Within PBEsol, SnGe [C2/m] (under an applied pressure of 6 GPa) is found to have an electronic density of states near the Fermi level (within about 0.2 eV) of 0.018 states/eV per atom. PtAl4Si [P4/mmm] was studied in r2SCAN+rVV10, where its electronic density of states near the Fermi level (within about 0.2 eV) equals 0.240 states/eV per atom. Within r2SCAN+rVV10, GeSc2STe3 [R3m] (+0.5% biaxial strain in the (0001) plane) is found to have an electronic density of states near the Fermi level (within about 0.2 eV) of 0.247 states/eV per atom, a total energy per atom referenced to zero strain of 0.446 meV/atom and a mean in-plane normal stress in the tension-positive convention of 0.540 GPa. Within PBEsol, LuGa3Al2 [P-3m1] is found to have an electronic density of states near the Fermi level (within about 0.2 eV) of 0.211 states/eV per atom, a G_VRH of 46.42 GPa, an E_VRH of 116.4 GPa, an elastic tensor component C11 of 145.3 GPa, an elastic tensor component C12 of 67.75 GPa and an elastic tensor component C13 of 35.33 GPa. Within HSE03, FrPtF6 [R-3m] (remark: doubtful: the cell isn't fully relaxed) is found to have an electronic density of states near the Fermi level (within about 0.2 eV) of 0.693 states/eV per atom. Within optB86b-vdW, PtPdGeSi [Pmn2_1] is found to have an electronic density of states near the Fermi level (within about 0.2 eV) of 0.265 states/eV per atom. In2Au4AsBi [Fmmm] (on the lattice of In2Au4SbBi) was studied in PBEsol (remark: doubtful), where its electronic density of states near the Fermi level (within about 0.2 eV) equals 0.484 states/eV per atom. Mg2PbSiBi4 [I-4] was studied in PBEsol, where its electronic density of states near the Fermi level (within about 0.2 eV) equals 0.093 states/eV per atom. Within LDA, Sn2SSeTe2 [P3m1] ((0001)-plane biaxial strain: +2%, cell clamped out of plane) is found to have an electronic density of states near the Fermi level (within about 0.2 eV) of 0.322 states/eV per atom. diindium selenide [P-3m1] was studied in HSE03, where its electronic density of states near the Fermi level (within about 0.2 eV) equals 0.266 states/eV per atom and its ⟨v_F⟩ equals 8.265 10⁵ m/s. Within HSEsol, RbIn4 [I4/mmm] is found to have an electronic density of states near the Fermi level (within about 0.2 eV) of 0.275 states/eV per atom. SrAl2Y [Fm-3m] was studied in WC, where its electronic density of states near the Fermi level (within about 0.2 eV) equals 0.614 states/eV per atom and its ⟨v_F⟩ equals 5.021 10⁵ m/s. Within r2SCAN+rVV10, LaRu2As2 [I4/mmm] is found to have an electronic density of states near the Fermi level (within about 0.2 eV) of 0.473 states/eV per atom. Within PBEsol, SrMgAg2Si2 [P-3m1] is found to have an electronic density of states near the Fermi level (within about 0.2 eV) of 0.393 states/eV per atom, a G_VRH of 37.08 GPa, an E_VRH of 94.26 GPa, an elastic tensor component C11 of 152.1 GPa, an elastic tensor component C12 of 54.42 GPa and an elastic tensor component C13 of 35.60 GPa. When DyRuAsO (Pmmn) is measured, the ordered moment is 7.6 μB (for Dy, give or take 0.1, at 1.5 K, by neutron diffraction, on a polycrystal). DyRuAsO [P4/nmm] was studied in HSE06, where its electronic density of states near the Fermi level (within about 0.2 eV) equals 0.172 states/eV per atom, its spin polarisation near the Fermi level equals -0.98 % and its maximum local spin moment equals 4.936 Bohr magnetons. Ta3Nb4 [I4/mmm] ((001)-plane biaxial strain: -2.4%, cell clamped out of plane) was studied in r2SCAN, where its electronic density of states near the Fermi level (within about 0.2 eV) equals 1.346 states/eV per atom, its total energy per atom referenced to zero strain equals 27.61 meV/atom and its mean in-plane normal stress in the tension-positive convention equals -10.71 GPa.